Calculated properties

compound; symmetry; system; functional; mean atomic volume [Å³/atom]; expt.
B4NPAs2; P-4m2; -; GFN1-xTB (tight binding); 11; -
rock-salt PbSe; -; -2.4% [111] uniaxial strain; GFN1-xTB (tight binding); 26; unstrained PbSe (Fm-3m): volume 28.71 Å³/atom (diffraction)
La3Au3SbP2H3; R3; -; r2SCAN+D3(BJ)-ATM+SOC; 19; -
Al3Hg2ZnSc6; Cmmm; -; DFT-r2SCAN; 20; -
HgMg3S3Se; Cm; -; vdW-DF3-opt1; 24; -
AlB2-type CaSi2; P6/mmm; -; HISS; 20; CaSi2 (P-3m1): volume 22.25 Å³/atom (diffraction)
BaCaAuBi; F-43m; -; DFT-r2SCAN; 32; -
In2Al2PAs3; C2/m; -; DFT-HSE06; 20; -
W3Ta2HfC6; P4/mmm; -; r2SCAN+D3(BJ)-ATM; 11; -
ordered HgS0.5Se0.5; P-4m2; -; DFT-r2SCAN; 28; -
In3N2; R-3m; -; DFT (LDA); 15; -
trigonal Se; P3121; +1.5% uniaxial strain along [1-100]; HSE06+D3; 30; unstrained Se (P3221): volume 27.10 Å³/atom (diffraction)
ZnNb3; Pm-3n; -; WC; 17; -
AlIn5N3As3; P3m1; -; DFT-r2SCAN; 21; -
Zn4SSe3; P-43m; at 4 GPa; DFT-r2SCAN; 21; -
AgAuCa2; Fm-3m; -; r2SCAN+SOC; 24; -